Calculated properties

| Compound | Symmetry | Case | Theory | Remark | Calculated band gap [eV] | lab value |
|---|---|---|---|---|---|---|
| trigonal TaNbN$_2$ | P31m | - | DFT (PBE) | - | 0.00 | - |
| MgTe | F-43m | - | HSE06@PBE | - | 3.10 | band gap = 3.67 eV (2 K) |
| monoclinic InAlAs$_2$ | Cm | - | DFT (PBEsol) | - | 0.58 | - |
| ZrTi3Se8 | - | sheet | hybrid DFT (HSE06) | doubtful: the step to a band edge, which was taken from another method's bands, may not hold here | 0.00 | - |
| rhombohedral InBiPCl | R3m | two-dimensional (2D) nanosheet, 2 layers | PBE+D3 | - | 0.00 | - |
| monoclinic Y$_2$Sc$_2$InN$_5$(100) | C2/m | 9.5 Å film | DFT (r2SCAN) | - | 0.00 | - |
| monoclinic InGaS$_3$(010) | Cm | 3.8 Å film | HSE06@PBE | - | 3.29 | bulk InGaS3 (P61): band gap = 2.73 eV (imaging spectroscopic ellipsometry) |
| Sn2TeSSe2 | P2/m, monoclinic | ultrathin sheet, 2 layers | r2SCAN+D3(BJ) | - | 0.00 | - |
| triclinic Ga$_5$Sb$_2$P$_2$As | P1 | - | HSE06@PBE | - | 1.05 | - |
| ScAlN2 | - | (11-20) film, about 8 Å thick ({110} on the underlying cubic axes), with B for the outermost Al | DFT (PBEsol) | - | 0.65 | - |
| cubic tripotassium antimonide | Fm$\bar{3}$m | - | HSE06@PBE | - | 1.46 | band gap = 1.4 eV (cubic, p-type) |
| hexagonal indium(II) telluride | P6$_3$/mmc | two-dimensional (2D) nanosheet, 3 layers | TPSS | - | 0.75 | InTe (P63/mmc): band gap = 1.8 eV (film, 2 layers, scanning tunnelling spectroscopy) |
| Pb$_2$SeS | - | two-dimensional (2D) nanosheet | optB88-vdW | - | 1.55 | - |
| orthorhombic TaW$_2$CN$_2$ | Amm2 | - | DFT (PBE) | - | 0.00 | - |
| cubic CoNi(001) | Fd$\bar{3}$m | 6.9 Å film | DFT (r2SCAN) | - | 0.00 | - |
| monoclinic Al$_6$Ga$_2$Te$_3$Se$_5$ | Pm | - | PBE0@PBE | - | 2.27 | - |